At the r²SCAN+D4 level, Br4ClSb in Pmmn, No. 59 shows a calculated E_g (direct) of 1.12 eV.
At the r²SCAN+rVV10 level, manganese(III) hydroxide in Cc, No. 9 shows a calculated E_g (direct) of 0.12 eV.
At the GGA-PBE level, Cd2AsCl2 in P21/c shows a calculated E_g (direct) of 1.22 eV.
According to rev-vdW-DF2, TlAuO (thallium gold oxide) in Cmmm, No. 65 has a calculated E_g (direct) of 1.40 eV.
Experimentally, K2AlF5 (K2AlF5-2, orthorhombic Pbcn) has a density of 2.959 g/cm³ (single crystal, 293 K, X-ray density, single-crystal X-ray diffraction). According to r²SCAN0, K2AlF5 in P4/mmm has a calculated E_g (direct) of 10.07 eV, a crystallographic density D_x of 2.62 g/cm3 and an energy above the convex hull of competing phases of 8 meV atom⁻¹.
According to HSE06, CaThF6 (calcium thorium fluoride) in Fm-3m, No. 225 has a calculated E_g (direct) of 9.13 eV, a crystallographic density D_x of 3.53 g/cm3 and an energy above the convex hull of competing phases of 46 meV atom⁻¹.
At the HSE06 level, Cs4PtSn4 in P42/n shows a calculated E_g (direct) of 0.91 eV.
At the HSE06 level, CuSb2As2I in P-1 shows a calculated E_g (direct) of 0.46 eV.
According to HSE06, Rb2CuInCl6 (rubidium copper indium chloride) in R-3m, No. 166 has a calculated E_g (direct) of 1.92 eV.
According to HSE06, BaAgP7 (barium silver phosphide) in P21, No. 4 has a calculated E_g (direct) of 2.40 eV.
According to HSE06, ordered Rb0.5Na0.5LuSe2 in R-3m, No. 166 has a calculated E_g (direct) of 3.70 eV.
At the HSE06 level, KCoF4 (potassium cobalt fluoride) in Pmm2, No. 25 shows a calculated E_g (direct) of 3.55 eV, a crystallographic density D_x of 3.21 g/cm3 and an energy above the convex hull of competing phases of 74 meV atom⁻¹.
According to r²SCAN, Mg3P4Sn2Te in P1, No. 1 has a calculated E_g (direct) of 1.68 eV.
At the GGA-PBE level, copper oxysulfate in C2/m, No. 12 shows a calculated E_g (direct) of 0.42 eV.
According to r²SCANh, BeGe2N4Zn in Amm2, No. 38 has a calculated E_g (direct) of 3.01 eV and a crystallographic density D_x of 5.60 g/cm3.
In experiments on Ca3Mn2O7 (Cmc21), the band gap is 1.29 eV (polycrystal, 295 K, diffuse reflectance). According to r²SCAN+U, Ca3Mn2O7 in I4/mmm has a calculated E_g (direct) of 1.23 eV.
At the HSEsol level, Rb2AgBr3 (rubidium silver bromide) in Pnma, No. 62 shows a calculated E_g (direct) of 3.89 eV, a crystallographic density D_x of 4.22 g/cm3 and an energy above the convex hull of competing phases of -21 meV atom⁻¹.
Experimentally, AgI (wurtzite, P63mc) has a band gap of 2.8 eV (300 K). According to HSE06, silver iodide in P63/mmc, No. 194 has a calculated E_g (direct) of 1.48 eV.
At the r²SCAN+rVV10 level, zinc hydroxide in Pna21, No. 33 shows a calculated E_g (direct) of 2.89 eV.
At the r²SCANh level, Ca2IN in P63/mmc, No. 194 shows a calculated E_g (direct) of 3.54 eV, a crystallographic density D_x of 4.04 g/cm3 and an energy above the convex hull of competing phases of -71 meV atom⁻¹.
According to r²SCAN, δ-triphosphorus pentanitride in C2/c, No. 15 has a calculated E_g (direct) of 3.34 eV.
At the HSEsol level, CsAgMgSe2 in I-4m2 shows a calculated E_g (direct) of 2.31 eV, a crystallographic density D_x of 5.11 g/cm3 and an energy above the convex hull of competing phases of -17 meV atom⁻¹.
At the r²SCAN level, BeFeCrO4 (beryllium iron chromium oxide) in Pnma, No. 62 shows a calculated E_g (direct) of 0.67 eV.
At the r²SCANh level, LiSrP (lithium strontium phosphide) in P63/mmc, No. 194 shows a calculated E_g (direct) of 2.34 eV, a crystallographic density D_x of 3.14 g/cm3 and an energy above the convex hull of competing phases of -72 meV atom⁻¹.